First-principles data

Crystal & Symmetry & System & Method & Result & experiment \\
\hline
cubic N & Pa-3 & - & r²SCAN+D3(BJ) & calculated energy gap 7.74 eV & N2 (Pa-3): optical gap = 8.5 eV (film, 6 K, VUV absorption) \\
Cd4Mg3ZnS2Te6 & Cm & +1.5% shear strain between [010] and [100] & r2SCAN & conduction-band effective mass 0.16 mₑ & - \\
trigonal Al$_3$Ni$_2$ & P-3m1 & lattice fixed to that of Rh$_2$Al$_3$ & PBEsol+DMFT & maximum long-time d-shell magnetic moment in the paramagnetic phase 0.025 μ_B; highest instantaneous on-site magnetic moment of the d electrons 0.968 μ_B; m*/m$_{band}$ 1.143 & - \\
hexagonal GeSe & P6$_3$/mmc & under an applied pressure of 2 GPa & N12 & calculated energy gap 0.00 eV & GeSe (Pnma) at ambient pressure: band gap = 1.2 eV (optical) \\